HSE06+D3 run on C5H8O3S2 [P21/c] finished: lattice constant a = 4.666 Å, lattice parameter b = 14.83 Å, lattice parameter c = 11.85 Å, volumetric mass density = 1.494 g/cm³, avg. NN distance r_NN = 1.189 Å, conventional-cell β = 102.3 °; vs experiment: a = 4.739, b = 14.784 Å (single crystal, 150 K, single-crystal X-ray diffraction, on the paper's own axes)
HSE06 run on Sr3Pb2O7 [I4/mmm] finished: calculated min. direct gap = 2.198 eV
v2-sregTM run on Zr2SnTiTe8 [C2/m] finished: electronic density of states near the Fermi level (within about 0.4 eV) = 0.412 states/eV per atom
PBEsol run on NbRh6Ga [P4/mmm] finished: enthalpy of formation = -0.45 eV/atom
PBEsol run on beta-tungsten monoboride [Cmcm], -0.8% strain applied along the [010] axis finished: volume = 10.3 Å^3/atom; vs experiment: unstrained WB (I41/amd): volume = 10.27 Å³/atom (diffraction)
r2SCAN run on ordered Ge0.5Sn0.5S0.25Te0.625Se0.125 [P2/m], (001)-plane biaxial strain: -1.5% finished: volume = 26.3 Å^3/atom
PBEsol run on MnVRh2 [P4/mmm] (remark: not the ground state) finished: enthalpy of formation = -0.19 eV/atom
SCAN+rVV10 run on TaSn2Se4Te2 [P3m1] finished: calculated bandgap energy = 0.00 eV
r2SCAN run on NaIn2Br3 [C2/c], C2 order with 56% unlike pairs (remark: doubtful) finished: reciprocal of the direction-averaged inverse hole effective mass = 0.501 m_e
r2SCAN run on CaSb [P63/mmc], (0001)-plane biaxial strain: +1.5% finished: lattice constant a = 4.863 Å
EV93 run on Y2O2Te [I4/mmm], -1% biaxial strain in the (110) plane finished: reciprocal of the direction-averaged inverse hole effective mass = 0.434 m_e
SOGGA run on ordered Mg0.5Cd0.5Te [Amm2], +3% strain applied along the [010] axis finished: median of the energy distribution of optical transitions = 4.396 eV, energy relative to the unstrained structure = 1.995 meV/atom, σ_uniaxial (tensile > 0) = 0.680 GPa
PBEsol run on Sr2Co3Ag4 [Fmmm] (remark: not the ground state) finished: enthalpy of formation = 0.13 eV/atom
LAK run on Si2H2Cl4 [P21/c] (remark: doubtful: it includes the strain energy of another functional's geometry) finished: enthalpy of formation = -0.92 eV/atom
PBEsol run on BaCdTiSe4 [P21/m] (remark: doubtful) finished: electron effective mass = 1.55 m_e
r2SCAN+D3(BJ) run on C18H10Cl2As2O4 [P21/c] finished: electronic density of states near the Fermi level (within about 0.4 eV) = 0.070 states/eV per atom
HSE06 run on BiNi2GaO6 [R3] finished: calculated bandgap energy = 1.10 eV
r2SCAN+D3(BJ) run on Pd3TaTeSe7 [Pm], -1.2% strain applied along the [001] axis finished: volume = 21.7 Å^3/atom
HSE06 run on La4WAs2Te [P2/m] (remark: doubtful: the run may have ended in a false, metastable or unconverged electronic or spin state) finished: enthalpy of formation = -0.75 eV/atom
r2SCAN run on Ag2VPO6 [C2/m], (100)-plane biaxial strain: +1% finished: volume = 12.3 Å^3/atom; vs experiment: unstrained Ag2VPO6 (C2/m): volume = 12.33 Å³/atom (diffraction)
GW (G0W0@PBE) run on SnGe3O8 [C2/m], +2% uniaxial strain along [100] finished: calculated min. direct gap = 3.111 eV
PBEsol run on Mn2Mo2Cr3Ru [Pmmm] (remark: doubtful) finished: longitudinal wave velocity of the polycrystalline aggregate = 6.136 km/s, speed of sound (shear waves, polycrystal) = 3.424 km/s, Debye temperature from elastic constants = 486.4 K
r2SCAN run on LaNiAl [P-62m] finished: electronic density of states near the Fermi level (within about 0.2 eV) = 0.697 states/eV per atom
r2SCAN run on Cd5S2Se3 [I4/mmm], -2.4% uniaxial strain along [001] finished: energy relative to the unstrained structure = 4.575 meV/atom, σ_uniaxial (tensile > 0) = -2.752 GPa
r2SCAN+rVV10 run on Au5Sn [R32], (0001) biaxial strain, ε_∥ = +3%, ε_⊥ = 0 (remark: doubtful: the k-mesh, or the interpolation on it, may be too coarse) finished: electronic density of states near the Fermi level (within about 0.2 eV) = 0.304 states/eV per atom
HSE06 run on Au2CoSn [Fm-3m] (remark: not the ground state; doubtful: it includes the strain energy of another functional's geometry) finished: ΔE relative to P4/mmm = -53.86 meV/atom
PBEsol run on anti-CdI2-type ditantalum carbide, (11-20)-plane biaxial strain: +3% (remark: doubtful) finished: mean Fermi velocity ⟨v_F⟩ = 3.793 10⁵ m/s
MACE-MPA-0 (machine-learned potential) run on ordered Mg0.5Cd0.5Pd2Ga [P4/mmm] finished: enthalpy of formation = -0.60 eV/atom
HSE06 run on Co2P2O7 [C2/m] finished: magnetization M = 0.55 Bohr magnetons per atom
r2SCAN run on Zr6GeSb [Pm-3] finished: volume = 21.3 Å^3/atom
PBEsol run on SrMoS3 [Pm-3m], at 4.5 GPa finished: calculated bandgap energy = 0.00 eV
PET-OMAD-S (machine-learned potential) run on Mg3La4Ge [P4/mmm] finished: volume = 28.6 Å^3/atom